Task: estimate the LDA result for pyrite-type PtSb2 in Pa-3.
Answer: enthalpy of formation -0.51 eV/atom
Measurements on it find a formation enthalpy of -159.6 kJ/mol (powder, high-temperature direct synthesis calorimetry).

Task: estimate the r2SCAN+D3 result for ThCr2Si2-type As₂LaPd₂.
Answer: lattice parameter a 4.302 Å and unit-cell parameter c 10.380 Å

Task: estimate the RPBE result for perovskite strontium germanate.
Answer: atomic volume 11.8 Å^3/atom
Experiment gives SrGeO3 (C2/c) a volume of 15.91 Å³/atom (293 K, diffraction).

Q: What does r2SCANh give for strontium hexaferrite in P6₃/mmc?
A: The lattice parameter a is 5.865 Å and the unit-cell parameter c is 22.954 Å.
Experimentally, it has a = 5.864, c = 23.03 Å (magnetoplumbite (M-type), 298 K).

Q: What does r2SCAN+rVV10 give for GdN in Fm-3m?
A: The spin magnetic moment of Gd is 6.92 μ_B.
Measurements on GdN (Fm-3m) find an ordered moment of 7 μB (film, 79.4 nm, for Gd, SQUID saturation magnetisation).

Q: What does r2SCANh give for BiMg₂O₆V in Pnma (remark: of the electrons alone, at long wavelengths)?
A: The refractive index (RI) is 1.91 and the birefringence is 0.139.

Q: What does PBEsol give for Fe2P in P-62m?
A: The atomic volume is 10.5 Å^3/atom.
Experiment gives Fe2P (P-62m) a volume of 11.46 Å³/atom (295 K, diffraction).

Q: What does r2SCAN+D4 give for β-iron monoboride in Pnma?
A: The lattice parameter a is 5.461 Å, the b-axis length is 2.919 Å and the unit-cell parameter c is 4.034 Å.
Measurements on it find a = 5.51, b = 2.95, c = 4.06 Å (powder, room-temperature XRD, on the paper's own axes).

Q: What does SCAN give for boron carbide in Cm?
A: The aggregate shear modulus is 216 GPa, the polycrystalline Young's modulus E is 503 GPa and the polycrystalline Poisson's ratio ν is 0.164.
As measured, B4C (R-3m) has a shear modulus of 188 GPa (ceramic, hot-pressed, 99.6% dense, resonance frequency) and a Poisson's ratio of 0.21 (reinforcement particles). As measured, B4C (rhombohedral, R-3m) has a Young's modulus of 441 GPa (293 K).

Q: What does PBEsol give for tungsten oxytetrachloride in I4 (remark: without LO-TO splitting)?
A: The highest optical phonon frequency at Γ is 780 1/cm.

Task: estimate the optB88-vdW result for chalcopyrite cadmium germanium phosphide.
Answer: enthalpy of formation -0.11 eV/atom
Experimentally, CdGeP2 (I-42d) has a formation enthalpy of -97.2 kJ/mol.

Q: What does revPBE give for rock-salt lead selenide?
A: The top Γ-point phonon frequency ν_max with the long-range dipole-dipole (LO-TO) correction is 132 1/cm and the zone-center LO phonon frequency is 132 1/cm.
Measurements on it find a zone-centre LO phonon of 133 cm⁻¹ (NaCl type, 300 K).